Simulation summary

We ran r2SCAN on monoclinic (P21/c) ZrO2 with Ga on 6.25% of the cation sites, Sc on 6.25% of the cation sites and compensating vacancies on 3.12% of the O sites (stress-free, one quasi-random Zr28Ga2Sc2O62 cell) and found that its mean static permittivity (at fixed strain) is 20.0, its lowest principal static permittivity (at fixed strain) is 17.3, its middle principal static permittivity (at fixed strain) is 20.8 and its highest principal static permittivity (at fixed strain) is 22.0. We ran PBEsol on monoclinic (P21/c) ZrO2 with Ca on 3.12% of the cation sites and compensating vacancies on 1.56% of the O sites (clamped to the polar phase's (001) plane at +2% biaxial strain, in its own lowest orientation, one quasi-random Zr31CaO63 cell) (remark: not checked against measurements) and found that its mean static permittivity (at fixed strain) is 20.2, its static permittivity normal to the film (at fixed strain, with its long axis in the film's plane and its twofold axis in the film's plane) is 22.8, its mean optical permittivity is 5.20, its lowest principal static permittivity (at fixed strain) is 17.2, its middle principal static permittivity (at fixed strain) is 20.8 and its highest principal static permittivity (at fixed strain) is 22.8. When PdCd [P4/mmm] is calculated with RPBE, the lattice constant a is 3.101 Å and the lattice constant c is 3.761 Å. Experiment gives it a = 3.032, c = 3.623 Å (296 K, powder XRD). When gaseous GaMe2(OH) (name: hydroxodimethylgallium) is calculated with binary-encounter-Bethe (BEB) theory on Hartree-Fock orbitals with an ωB97M-V threshold (remark: not checked against measurements), the total electron-impact ionization cross section at 70 eV is 10.4 Å², the total electron-impact ionization cross section at 100 eV is 10.3 Å², the total electron-impact ionization cross section at 200 eV is 8.50 Å², the total electron-impact ionization cross section at 500 eV is 5.26 Å² and the total electron-impact ionization cross section at 1000 eV is 3.29 Å². When Si on the N site (SiN) in w-aluminum nitride (charge +2, spin 3/2, about C3v symmetry, nucleus: Al with 3 N at 1.84 Å and 1 Si at 2.39 Å, 2.39 Å from the atom with the most spin, mean of 3 alike) is calculated with HSE06 (remark: the isotropic part lacks core polarization), the principal ²⁷Al hyperfine value (smallest in size) is 7.90 MHz, the principal ²⁷Al hyperfine value (middle in size) is 8.05 MHz and the principal ²⁷Al hyperfine value (largest in size) is 28.3 MHz. When the gas-phase EI fragmentation pathway GeBr$_3$I + e⁻ → GeBr$_3$ + I⁺ + 2e⁻ is calculated with CCSD(T)//ωB97X-D3(BJ) (remark: not checked against measurements), the thermochemical threshold energy at 0 K is 12.66 eV. When an O atom (bonded to 3 Ga at 1.83 to 1.99 Å) in amorphous InGaZnO4 (cooled at 3 K/ps) (defect-free, quenched sample 8) is calculated with r2SCAN (remark: such values missed their lab check; a learned potential made the glass), the quadrupole coupling C_Q of ¹⁷O is 5.49 MHz and the field-gradient asymmetry η is 0.58. When gaseous OsO2F2 (name: difluorodioxoosmium) is calculated with ωB97M-V//ωB97X-D3(BJ), the ground-state spin multiplicity is 1. When the gas-phase ion-pair formation e⁻ + HMe-amd → CH3NC(CH3)NH⁺ (rearranged) + CH3⁻ + e⁻ (parent molecule: N,N'-dimethylacetamidine) is calculated with B2GP-PLYP-D3(BJ)//ωB97X-D3(BJ) (remark: not checked against measurements), the thermochemical threshold energy at 0 K is 9.55 eV. When the initial uptake of HfCl4 after the inhibitor acetic acid (100 Pa; a full layer wherever it stays) on bare Mo(110) versus amorphous SiO2 with 4.1 OH per nm² (precursor at 10 Pa) is calculated with transition-state theory on optB88-vdW//r2SCAN+rVV10 (no better than guessing on published processes) (remark: r2SCAN+rVV10 missed its lab check on sticking probabilities; first steps on ideal surfaces, not a film's selectivity; one patch of a glass that a learned potential made; the limits are for a further step that takes 1 s or no time; the slab has a lower form; this approach missed its lab check on selectivity; uptake on SiO2 may be too low), the lower limit of log10 of the uptake rate on Mo(110) over that on SiO2 (150 °C) is 0.0 and the upper limit of log10 of the uptake rate on Mo(110) over that on SiO2 (150 °C) is 2.3. When the gas-phase dissociative electron attachment e⁻ + InH2I → InH2⁻ + I is calculated with B2GP-PLYP-D3(BJ)//ωB97X-D3(BJ) (remark: not checked against measurements), the thermochemical threshold energy at 0 K is 1.78 eV. When the reaction P=O + H2O → P(OH)-OH of one molecule with one P=O bond in P-doped silica glass (PSG, atomic P/Si = 1/8, Si$_{32}$P$_4$O$_{74}$ supercell) (for the bond with the lowest-lying transition state identified) is calculated with r2SCAN+rVV10 (remark: barely checked against measurements; the glass is a bond-switching model; probably about 0.2 eV too low, to judge by coupled cluster on molecules), the activation barrier (from the molecule's lowest state beside the bond) is 1.27 eV.